Within DFT-LDA, a (1 0 0) slab of Ti₂TaW₂Mo₄ intermetallic [C2/m] (6.4 Å film) is found to have a work function of 4.11 eV.

A (0 0 1) slab of FeAl (iron monoaluminide) [Imma] (12.3 Å film) was studied in HSE06 hybrid DFT, where its calculated band-gap energy equals 0.00 eV. Experiment gives bulk FeAl (Pm-3m) a band gap of 0 eV (metallic, no gap).

A (112̄0) slab of magnesium lead sulfide Mg₂PbS₃ [P3̄m1] (9.5 Å film) was studied in PBEsol+D3(BJ) (remark: doubtful: it includes the strain energy of another functional's geometry), where its specific surface energy equals 1.07 J/m2.

A (0 0 1) slab of RhCo intermetallic [C2/m] (4.3 Å film) was studied in GGA-PBEsol, where its specific surface energy equals 2.74 J/m2.

Co₂Pd₂Ni₃ intermetallic [R3m] was studied in MACE-MPA-0 (machine-learned potential), where its Hill shear modulus equals 79.19 GPa, its isotropic Young's modulus in the Voigt–Reuss–Hill (VRH) scheme equals 208.7 GPa, its elastic stiffness coefficient c11 equals 323.6 GPa, its elastic stiffness coefficient c12 equals 145.3 GPa, its elastic stiffness coefficient c13 equals 111.3 GPa and its elastic stiffness coefficient c33 equals 337.0 GPa.

Within r2SCAN meta-GGA, LiPtPd₂ intermetallic [Cmmm] is found to have a V/N of 14.2 Å³/atom.

Within HSE12s, a (101̄0) slab of titanium zinc arsenide Ti₆ZnAs₂ [P6̄2m] (11.9 Å film) (remark: doubtful: it includes the strain energy of another functional's geometry) is found to have a specific surface energy of 2.15 J/m2.

CrMnO₈Sb₂(0 1 0) [Cmmm] (9.9 Å film) was studied in GGA-PBEsol (remark: not the ground state), where its specific surface energy equals 0.57 J/m2.